formula, symmetry, system, functional, average volume per atom [Å^3/atom], measured
Ti4C3Si MAX phase, -, -, r2SCAN, 11.6, -
Al3In2P5, #44, +1% biaxial strain in the (100) plane, PET-OMAD-S+D3(BJ) (machine-learned potential), 22.0, -
RuNb3CN2, #107, -, PBEsol, 11.6, -
CuBaOF, #129, -, revPBE, 16.3, -
Bi3Ca, #221, -, PET-MAD-S 1.6 (machine-learned potential), 30.6, -
barium hydride, #194, -, r2SCAN, 17.1, BaH2 (Pnma): volume = 18.54 Å³/atom (diffraction)
Cd2GeZnO4, #38, at 6 GPa, PBE+D3(BJ), 12.2, -
La3AgSiS7, P63, -, r2SCAN, 23.1, "volume = 22.67 Å³/atom (293 K, diffraction)"